{"formula": "α-CsCl (110) surface", "sg": "Pm-3m", "case": "5.7-Å-thick slab", "observed": "CsCl (Pm-3m): ionisation energy 7.71 eV (photoelectric threshold)", "xc": "DFT (PBE)", "valence band maximum below the vacuum level [eV]": 5.1}
{"formula": "lonsdaleite-type Sn (0001) surface", "case": "3.9 Å thick hydrogen-passivated film", "xc": "RPBE", "valence band maximum below the vacuum level [eV]": 4.9}
{"formula": "GaSe", "sg": "P-6m2", "case": "sheet, 1 layer", "observed": "GaSe (P-6m2): ionisation energy 5.4 eV (ultraviolet photoemission in ultrahigh vacuum)", "xc": "LDA+SOC", "valence band maximum below the vacuum level [eV]": 6.0}
{"formula": "TaAlO4 (110) surface", "sg": "C2/m", "case": "3.6-Å-thick slab", "xc": "DFT (PBE)", "valence band maximum below the vacuum level [eV]": 7.3}